Simulation summary

Calculations on NbTi₃Ge₄Si₄ (space group C2, No. 5) with PET-OMat-S (machine-learned potential) (remark: without LO-TO splitting) yield an ω_max(Γ) of 384 cm^-1.

Calculations on stannite Cu2HgGeS4 (space group I-42m) with r2SCAN (remark: without LO-TO splitting) yield an ω_max(Γ) of 373 cm^-1.

With PET-OMat-S (machine-learned potential), we obtain for ordered Sn₀.₁Si₀.₄Ge₀.₅ (space group I4̄m2, No. 119) (-3.6% biaxial strain in the (001) plane) (remark: without LO-TO splitting) an ω_max(Γ) of 408 cm^-1.

Experimentally, unstrained Sb2Te3 (rhombohedral, R-3m) has a highest zone-centre phonon of 165 cm⁻¹ (Raman spectroscopy). Calculations on Sb2Te3 (space group R-3m) (-1.5% biaxial strain in the (0001) plane, other dimensions held) with CHGNet 0.3.0+D3(BJ) (machine-learned potential) (remark: without LO-TO splitting) yield an ω_max(Γ) of 143 cm^-1.

Calculations on Sn₂GeSi₃N₈ (space group C2, No. 5) with PET-OMat-S (machine-learned potential) (remark: without LO-TO splitting) yield an ω_max(Γ) of 874 cm^-1.

With MACE-MPA-0 (machine-learned potential), we obtain for TiPt₂Pd (space group P4mm, No. 99) (remark: without LO-TO splitting) an ω_max(Γ) of 235 cm^-1.

Calculations on a two-dimensional structure of silicon with revPBE+D3(BJ) (remark: without LO-TO splitting) yield an ω_max(Γ) of 592 cm^-1.

Calculations on a sheet of MgCdCl4 with SevenNet-0 (machine-learned potential) (remark: without LO-TO splitting) yield an ω_max(Γ) of 255 cm^-1.

Calculations on ordered HgS₀.₅Se₀.₅ (space group R3̄m, No. 166) with LDA (remark: without LO-TO splitting) yield an ω_max(Γ) of 197 cm^-1.

With SevenNet-l3i5+D3(BJ) (machine-learned potential), we obtain for NaAlS₂ (space group I4₁/amd, No. 141) (remark: without LO-TO splitting) an ω_max(Γ) of 489 cm^-1.

With PET-OMat-S (machine-learned potential), we obtain for RuCoNiGe₆ (space group Imm2, No. 44) (remark: without LO-TO splitting) an ω_max(Γ) of 227 cm^-1.

Calculations on ZnSnF6 (space group Pm) with SevenNet-0+D3(BJ) (machine-learned potential) (remark: without LO-TO splitting) yield an ω_max(Γ) of 593 cm^-1.

Experiment gives unstrained SiO2 (P3221) a highest zone-centre phonon of 1157 cm⁻¹ (1.5 K, infrared reflectivity fit). With PET-OMat-S+D3(BJ) (machine-learned potential), we obtain for α-quartz silicon dioxide (+2% biaxial strain in the (0001) plane, other dimensions held) (remark: without LO-TO splitting) an ω_max(Γ) of 1130 cm^-1.

Calculations on calcium metasilicate (space group R3̄c, No. 167) with PBE (remark: without LO-TO splitting) yield an ω_max(Γ) of 858 cm^-1.

With PBE, we obtain for Si3GeSn2 (space group I-4m2) (at 3 GPa) (remark: without LO-TO splitting) an ω_max(Γ) of 373 cm^-1.

Calculations on bismuth(III) sulfide (space group R3̄m, No. 166) with rev-vdW-DF2 (remark: without LO-TO splitting) yield an ω_max(Γ) of 258 cm^-1.